Simulation summary

At the PBE level, HfO6Pb2Ti in R3m, rhombohedral shows a hole mass (harmonic mean over directions) of 0.675 m_e. Experiment gives unstrained PbTiO3 (tetragonal perovskite, P4mm) a Poisson's ratio of 0.2. Experiment gives unstrained PbTiO3 (P4mm) a Debye temperature of 337 K (polycrystal, calorimetric, specific heat). According to optB88-vdW, PbTiO3 in Pm-3m (on the lattice of PbZrO3) has a Poisson's ratio (Hill average) of 0.229, a longitudinal speed of sound in a polycrystal of 4.691 km/s, a transverse speed of sound in a polycrystal of 2.782 km/s and an elastic Debye temperature of 374.6 K. According to PBE, MgS6Zn5 in Cm, monoclinic has a shortest distance from S to its first shell of neighbours of 2.346 Å and a longest distance from S to its first shell of neighbours of 2.450 Å. At the GFN1-xTB (tight binding) level, Co3NiSi4 in R3, rhombohedral (-1.5% biaxial strain parallel to (0001)) shows a volume of 11.6 Å³ per atom. According to PBEsol, HfN2Ru in P-6m2, hexagonal (remark: doubtful) has a mean Fermi velocity of 2.834 10⁵ m/s. When Li (Im-3m) is measured, the shear modulus is 4.22 GPa and the Young's modulus is 12 GPa. According to PBE, face-centered cubic Li has a density of states within about 0.2 eV of the Fermi level of 0.496 states/eV per atom, a mean Fermi velocity of 7.972 10⁵ m/s, a shear modulus (Hill average) of 5.64 GPa, a Young's modulus (Hill average) of 14.93 GPa, an elastic constant C11 of 16.57 GPa and an elastic constant C12 of 12.86 GPa. According to SevenNet-l3i5+D3(BJ) (machine-learned potential), matlockite-type BrCaH has a lowest optical phonon at the zone centre (negative if imaginary) of 80.71 cm⁻¹. According to r²SCAN, O6PbSrZr2 in P4/mmm, tetragonal (remark: doubtful) has an electron effective mass of 0.82 electron masses. At the PBEsol level, Ge3S2Se in I4/mmm shows a volume of 19.9 Å³ per atom. According to PBEsol, Co6FeMn in P4/mmm, tetragonal (-0.8% biaxial strain parallel to (110)) (remark: doubtful) has a lattice constant a of 3.454 Å, a lattice constant c of 6.892 Å, a density of 9.377 g/cm³, a mean distance to the nearest neighbour of 2.423 Å, a shortest distance from Co to its first shell of neighbours of 2.422 Å and a longest distance from Co to its first shell of neighbours of 2.457 Å. At the SCAN level, LuNi4P2 in P42/mnm, tetragonal (remark: doubtful: it includes the strain energy of another functional's geometry) shows a formation energy of -0.86 eV per atom. At the PBEsol level, NiSeTe in P3m1, trigonal (-1% [0001] uniaxial strain) shows a volume of 19.2 Å³ per atom. According to PBE, Mg3O4Zn in R-3m, rhombohedral has a volume of 9.8 Å³ per atom. At the PET-OMat-S (machine-learned potential) level, AlC2W3 in P63/mmc, hexagonal shows an elastic constant C44 of 117.9 GPa. At the revPBE level, O3SrTi in Amm2, orthorhombic (remark: doubtful: it includes the strain energy of another functional's geometry) shows an energy relative to the P4mm structure of -0.61 meV/atom. At the r²SCAN level, InNaTe2 in I4/mcm, tetragonal (P = 0.5 GPa) shows a hole mass (harmonic mean over directions) of 0.511 m_e.